First-principles data

crystal; symmetry; system; method; E_form [eV per atom]; measured
Cu4Zn3Sn; Im-3m, no. 229; -; DFT-r2SCAN; 0.03; -
Sn2Ge; I41/amd, no. 141; -; DFT-r2SCAN; 0.05; -
ferric niobate; P21212, no. 18; -; r²SCAN+U; -2.44; -
V2W2O11; Cmm2, no. 35; -; r²SCAN+U; -2.21; -
Mn3FeNi6; C2/m, no. 12; -; DFT-r2SCAN; -0.12; -
HfV4O12; Pbcn, no. 60; -; DFT-r2SCAN; -2.67; -
PtGa; Pnma, no. 62; -; DFT-r2SCAN; -0.71; PtGa (P213): formation enthalpy = -115 kJ/mol, or -0.594 eV per atom (give or take 0.024, by direct synthesis calorimetry)
Hf2GeSiTe2; Pccm, no. 49; -; DFT-r2SCAN; -0.77; -
Ba2C3; C2/m, no. 12; -; r²SCAN+rVV10; -0.15; -
KCaSiS3; C2/m, no. 12; -; DFT-HSE06; -1.49; -
bismuth indate; Pna21, no. 33; -; DFT-HSE06; -1.33; -
NaPrCd2S4; P-3m1, no. 164; -; DFT-r2SCAN; -1.40; -
AgZnAl4; P63/mmc; -; DFT-r2SCAN; 0.01; -
Tl2SeS; Fmmm, no. 69; -; r²SCAN+rVV10; -0.35; -
MgCd7Te8; F-43m; -; r²SCAN+rVV10; -0.58; -
ScPSe4; P21, no. 4; -; DFT-HSE06; -0.86; -
Bi2Hg4TaF12; P1, no. 1; -; r²SCAN+rVV10; -2.34; -
iron thiogermanate; I-42m, no. 121; -; DFT-r2SCAN; -0.48; -
PbTiO3; Pbam; -; r²SCANh; -2.52; PbTiO3 (P4mm): formation enthalpy = -1194 kJ/mol, or -2.476 eV/atom (298 K, Kubaschewski's thermochemical tables)
Cu2CdSiTe2Se2; Fmm2, no. 42; -; r²SCAN+rVV10; -0.31; -
Ba5YO6; C2/m; -; DFT-r2SCAN; -2.85; -
Ta5Ru3; R-3m, no. 166; -; DFT-r2SCAN; -0.35; -
Ac8Sn4O3; Pmm2, no. 25; -; r²SCAN+rVV10; -1.75; -
GaAl4As5; R3m; -; DFT-r2SCAN; -0.59; -
Cr4Ti5GeO18; P1, no. 1; -; r²SCAN+U; -2.79; -
Ga4Al2P4S3; Cmc21; -; DFT-HSE06; -0.75; -
magnesium potassium phosphate; P21, no. 4; no spin; DFT-r2SCAN; -2.72; -
CaHf3C2N2; R-3m, no. 166; -; DFT-r2SCAN; -1.43; -
Y2PaRh2; C2/c; -; DFT-PBEsol; -0.69; -
Ta3Re2B2; Cmmm, no. 65; -; DFT-r2SCAN; -0.70; -
Ti2CSe; P63/mmc, no. 194; -; DFT-r2SCAN; -1.22; -
GeBPN4; I212121, no. 24; -; DFT-r2SCAN; -0.44; -